Computed values

1. monoclinic Cs2BaCdAs2 (C2): HSE06 calculated band-gap energy 1.0 eV
2. tetragonal Cs3GaF6 (I4/mmm): HSE06 calculated band-gap energy 7.6 eV
3. Mg3BN3 (P4/mmm), +0.75% biaxial strain in the (100) plane: evGW@r2SCAN calculated band-gap energy 2.0 eV
4. Ru2NiGa2 (I4mm), on the lattice of Ru2NiAl2: revTPSS calculated band-gap energy 0.0 eV
5. rhombohedral Al7Sb5As2 (R3m), +2% (0001) biaxial strain, out-of-plane dimension fixed: TPSSh calculated band-gap energy 1.1 eV
6. KCaSn2O6 (Cmmm): r2SCAN calculated band-gap energy 0.0 eV
7. monoclinic Mg2Ir2Ga3 (C2/m), -1.2% isotropic strain within the (001) plane: LDA calculated band-gap energy 0.0 eV
8. tetragonal TaVSi2As2 (P4mm), +1.2% isotropic strain within the (110) plane: r2SCAN calculated band-gap energy 0.0 eV
9. tetragonal CeAu2Si2 (I4/mmm): HSE06 calculated band-gap energy 0.0 eV; vs measured: band gap = 0 eV (a metal, no gap)
10. tetragonal K2NiF4 (I4/mmm): HSE06 (remark: not the ground state) calculated band-gap energy 5.3 eV
11. tetragonal PdPtSi2 (P4mm), +1% [100] uniaxial strain, lateral dimensions fixed: LDA calculated band-gap energy 0.0 eV
12. rhombohedral Mg2Zn3SSe4 (R3m): evGW@r2SCAN calculated band-gap energy 3.3 eV
13. chalcopyrite AgAlSe2, -1% isotropic strain within the (001) plane: mTASK calculated band-gap energy 3.0 eV; vs measured: unstrained AgAlSe2 (chalcopyrite, I-42d): band gap = 2.55 eV
14. tetragonal Fe2PtCoNi4 (P4/mmm): HSE06 calculated band-gap energy 0.0 eV
15. trigonal NiAg2CuIn2 (P3m1), -4.5% (0001) biaxial strain, out-of-plane dimension fixed: r2SCAN calculated band-gap energy 0.0 eV
16. hexagonal Ni3Sb (P6_3/mmc): HSE06 calculated band-gap energy 0.0 eV
17. Pb5Se4Te (P-6m2): HSE06 calculated band-gap energy 1.2 eV
18. orthorhombic NaSbTe2 (Fdd2): HSE06 (remark: doubtful: the cells may differ in a second way, such as a distortion that only some of them made, so their differences needn't come from the stated change) calculated band-gap energy 1.1 eV; vs measured: NaSbTe2 (alloy, Fm-3m): band gap = 0.47 eV
19. orthorhombic K2PbI4 (Imma): HSE06 calculated band-gap energy 1.8 eV
20. trigonal ScHf3C2Te2 (P3m1): LDA calculated band-gap energy 0.0 eV
21. trigonal NaMgYI6 (P312): PBEsol calculated band-gap energy 2.9 eV
22. orthorhombic HfO3 (Cmcm), +1% isotropic strain within the (010) plane: r2SCAN+D3(BJ) calculated band-gap energy 3.5 eV
23. orthorhombic ZrMo3S8 (Imm2), +2% isotropic strain within the (010) plane: LDA calculated band-gap energy 0.0 eV
24. trigonal NbW3S3Se5 (P3m1), -2% isotropic strain within the (0001) plane: GFN1-xTB (tight binding) (remark: doubtful: it relaxed to a cell whose proportions differ from the given one's by over 8%) calculated band-gap energy 0.0 eV
25. rhombohedral Zr2Ru3Ni (R-3m): PBEsol calculated band-gap energy 0.0 eV
26. Pu4LuCo3 (I4/mcm): r2SCAN (remark: doubtful) calculated band-gap energy 0.0 eV
27. δ-AuSn (P63/mmc), -1% biaxial strain in the (0001) plane: HSE06 calculated band-gap energy 0.0 eV; vs measured: unstrained AuSn (B8_1, P63/mmc): band gap = 0 eV (a metal, no gap)
28. hexagonal CoCN2 (P6_3/mmc): HSE06 calculated band-gap energy 0.0 eV
29. cubic Bi2Ge2O7 (Fd-3m): HSE06 calculated band-gap energy 3.8 eV
30. orthorhombic Ca2PtAu (Amm2), uniaxially strained by +2.4% along [100]: HSE06 calculated band-gap energy 0.0 eV
31. Mn3FePt2Ni6 (Pmm2): HSE06 calculated band-gap energy 0.0 eV
32. rhombohedral Cd5S2Te3 (R-3m): HSE06 calculated band-gap energy 0.0 eV